We ran r2SCAN meta-GGA on MgTiO3 (R3m) (remark: without LO-TO splitting) and found that its maximum zone-center phonon frequency (no LO-TO splitting) is 736 cm⁻¹. Experiment gives MgTiO3 (R-3) a highest zone-centre phonon of 714 cm⁻¹ (powder, 293 K, Raman spectroscopy).
When Mg3PSb (P3m1, trigonal) (under 4 GPa) is calculated with PBE0@PBE, the calculated energy gap is 1.81 eV.